Computed values

[r2SCAN] CsPSSe2 (space group Immm), uniaxial ε_[100] = +1.6%, ε_⊥ = 0 (remark: without LO-TO splitting): highest-frequency Γ mode without LO–TO splitting = 517 cm-1
[PET-MAD-S 1.6 (machine-learned potential)] Al4GaPAs4 (space group R3m) (remark: without LO-TO splitting): highest-frequency Γ mode without LO–TO splitting = 412 cm-1
[PBEsol] Sc2LiGa3 (space group P3m1) (remark: without LO-TO splitting): highest-frequency Γ mode without LO–TO splitting = 492 cm-1
[rVV10] MnSe2 (space group P63/mmc), cell parameters taken from VSe2 (remark: without LO-TO splitting): highest-frequency Γ mode without LO–TO splitting = 262 cm-1
[BEEF-vdW] ordered Hg0.25Zn0.75S0.5Se0.5 (space group Pmm2) (remark: without LO-TO splitting): highest-frequency Γ mode without LO–TO splitting = 287 cm-1
[HSE06] A15 Ta3Au, (001) biaxial strain, ε = +1% (remark: without LO-TO splitting): highest-frequency Γ mode without LO–TO splitting = 248 cm-1
[PBEsol] Au2Ag5 (space group C2/m) (remark: without LO-TO splitting): highest-frequency Γ mode without LO–TO splitting = 162 cm-1
[r2SCAN] ordered TiPTe0.5Se0.5 (space group Imm2), cell parameters taken from Zr2P2TeSe (remark: without LO-TO splitting): highest-frequency Γ mode without LO–TO splitting = 435 cm-1
[PBEsol] PbTe (space group P63/mmc), uniaxial [11-20] strain of -0.8% (remark: without LO-TO splitting): highest-frequency Γ mode without LO–TO splitting = 108 cm-1; vs experiment: unstrained PbTe (rocksalt, Fm-3m): highest zone-centre phonon 31.46 cm⁻¹ (296 K, inelastic neutron scattering)
[HSE06] YPdAs (space group P63mc) (remark: without LO-TO splitting): highest-frequency Γ mode without LO–TO splitting = 214 cm-1
[GFN1-xTB (tight binding)] Al3P2As (space group Imm2) (remark: without LO-TO splitting): highest-frequency Γ mode without LO–TO splitting = 402 cm-1
[PBEsol] Mg4ZnS4Te (space group Imm2) (remark: without LO-TO splitting): highest-frequency Γ mode without LO–TO splitting = 378 cm-1